Simulation summary

crystal & symmetry & experiment & functional & E$_{f}$ [eV atom⁻¹] \\
\hline
MgPt$_{2}$ZnSn$_{2}$ & P$\bar{4}$m2 & - & r2SCAN+rVV10 & -0.60 \\
ZrCl$_{4}$ & P2/c & formation enthalpy -982 kJ/mol (298 K) & r2SCAN+D4 & -2.16 \\
BaB$_{2}$S$_{4}$ & I422 & - & DFT-r2SCAN & -1.12 \\
K$_{2}$Ta$_{2}$NiAs$_{4}$ & C222 & - & r2SCAN+rVV10 & -0.51 \\
AsOBr & C2 & - & r2SCAN+D4 & -0.93 \\
K4BeAs2 & R-3m & - & r2SCAN+rVV10 & -0.55 \\
CsGeCl3 & Cmc21 & - & r2SCAN+rVV10 & -1.60 \\
ThNi$_{2}$Si$_{2}$ & I4/mmm & - & DFT-PBEsol & -0.91 \\
Ti$_{3}$C$_{2}$ & Immm & - & DFT-r2SCAN & -0.86 \\
anti-Th3P4-type La$_{4}$Sb$_{3}$ & - & formation enthalpy -832.1 kJ/mol (300 K, direct-reaction isoperibol calorimetry) & r2SCAN+rVV10 & -1.34 \\
AuTh$_{2}$N$_{2}$ & I4/mmm & - & DFT-PBEsol & -1.43 \\
Be2B3P7O24 & P2/c & - & r2SCAN+rVV10 & -2.51 \\
Cs$_{2}$Ca(SeO$_{3}$)$_{2}$ & R$\bar{3}$m & - & r2SCAN+rVV10 & -1.87 \\
LaPd2Al3 & P6/mmm & - & DFT-r2SCAN & -0.87 \\
Zr$_{7}$B$_{10}$N$_{2}$ & P$\bar{3}$m1 & - & DFT-r2SCAN & -1.17 \\
LiAl(SO$_{4}$)$_{2}$ & P$\bar{4}$ & - & DFT-r2SCAN & -1.97 \\
Bi$_{3}$IBr & C2/m & - & r2SCAN+rVV10 & -0.33 \\
Pd$_{2}$TeI$_{2}$ & Cccm & - & r2SCAN+rVV10 & -0.23 \\
CaPtSi & P2$_{1}$3 & - & DFT-r2SCAN & -1.07 \\
Mg$_{3}$In & P6$_{3}$/mmc & - & DFT-r2SCAN & -0.11 \\
PdSiS3 & Pmma & - & HSE06+D3 & -0.64 \\
Ba$_{2}$CaTi$_{3}$O$_{9}$ & Cmm2 & - & DFT-r2SCAN & -3.39 \\
HF & Cmc21 & - & DFT-r2SCAN & -1.65 \\
NbAsO$_{4}$ & C2/c & - & DFT-r2SCAN & -2.15 \\
YPO$_{4}$ & I$\bar{4}$2m & - & DFT-r2SCAN & -3.22 \\
Ru$_{3}$Al$_{2}$B$_{2}$ & Cmmm & - & DFT-r2SCAN & -0.51 \\
LiBeBr$_{3}$ & C2/c & - & r2SCAN+rVV10 & -1.35 \\
wurtsalt ZnZrN$_{2}$ & P3m1 & - & r2SCAN+D4 & -1.18 \\
AgBiP$_{2}$S$_{6}$ & R3 & - & DFT-HSE06 & -0.33 \\
LaSc$_{5}$Zn$_{6}$ & P4/mmm & - & DFT-r2SCAN & -0.38 \\
ScAlTa$_{2}$O$_{8}$ & Cm & - & DFT-r2SCAN & -3.29 \\
RbN$_{3}$ & Immm & RbN3 (I4/mcm): formation enthalpy -0.42 kJ/mol, or -0.0011 eV/atom (298 K) & r2SCAN+rVV10 & -0.19 \\